Calculated properties

DFT (PBEsol) gives CuPt-ordered In2AsSb a mass density of 5.634 g/cm^3, an average nearest-neighbor distance of 2.686 Å, a lattice constant a of 4.460 Å, a lattice parameter c of 21.88 Å and a ⟨d⟩ from the In site to its 4 NNs of 2.734 Å.
DFT (PBE) gives spinel CdAl2O4 an effective mass of electrons of 0.30 m₀.
GW (G0W0@PBEsol) gives monoclinic RuFeS4 [P2/m, no. 10] (+1% (010) biaxial strain) a theoretical E_gap of 0.58 eV.
DFT (PBE) gives monoclinic Na2In2S3 [C2/m, no. 12] (+0.8% (010) biaxial strain) an energy relative to the unstrained structure of 0.471 meV/atom and an average in-plane stress (σxx + σyy)/2 (tensile > 0) of 0.471 GPa.
GLLB-SC gives monoclinic Ga3AlAs4 [Cm, no. 8] a theoretical lowest direct bandgap of 1.391 eV. Experiment gives Ga0.75Al0.25As (alloy, F-43m) a band gap of 1.81 eV (film, 300 K, direct, reflectivity).
HSE06 hybrid DFT predicts that rhombohedral Al2PAs [R3m, no. 160] (-3% (0001) biaxial strain) has a theoretical lowest direct bandgap of 2.834 eV.
DFT (PBEsol) gives ZrTi3Si4 [Pm] (-0.75% biaxial strain in the (001) plane) a mean atomic volume of 15.1 Å3/atom.
r2SCAN+rVV10 gives alpha-SnO [P4/nmm] (started as Cmce (form 2)) a ΔHf of -1.45 eV per atom. Measurements on it find a formation enthalpy of -68.4 kcal/mol (single crystal, 298 K).
PBE0 gives trigonal TlInN2 [P3m1, no. 156] a theoretical E_gap of 0.82 eV.
DFT (PBE) predicts that beta-quartz SiO2 (+1% [0001] uniaxial strain) has a mean atomic volume of 14.0 Å3/atom. As measured, unstrained SiO2 (P6222) has a volume of 13.23 Å³/atom (diffraction).
PET-OMAD-S (machine-learned potential) gives rhombohedral GaAl3O6 [R3, no. 146] (+1.5% [0001] uniaxial strain) an energy relative to the unstrained structure of 2.141 meV/atom and a uniaxial tensile stress (negative in compression) of 5.272 GPa.
DFT (PBE) gives wurtzite GaAs [P6_3mc, no. 186] (+3% (0001) biaxial strain) a lowest q = 0 optical phonon frequency ν_opt (minus sign if imaginary) of 52.43 cm⁻¹.